DFT results

- MgGeO3 in R-3c: MACE-MPA-0+D3(BJ) (machine-learned potential) lowest zone-center optical phonon frequency (negative if imaginary) 29.16 cm⁻¹
- bcc sodium: DFT (PBEsol) mean density of states in a window of roughly ±0.4 eV centred on EF 0.465 states/eV per atom, G_VRH 2.68 GPa, polycrystalline Young's modulus (Hill) 7.26 GPa, C11 8.88 GPa, C12 7.83 GPa, C44 6.64 GPa [experiment: shear modulus 1.7 GPa (295 K, acoustic), Young's modulus 6.8 GPa (bcc), C11 7.4 GPa (single crystal, 293 K), C12 6.1 GPa (bcc, single crystal, 298 K), C44 4.2 GPa (bcc)]
- Li3In2 in R-3m, under +4.5% shear between [1-100] and [0001]: DFT-LDA mean density of states in a window of roughly ±0.2 eV centred on EF 0.210 states/eV per atom
- pyrite-type osmium ditelluride: PET-OMAD-S (machine-learned potential) atomic volume 22.0 Å³ per atom [experiment: volume 21.81 Å³/atom (diffraction)]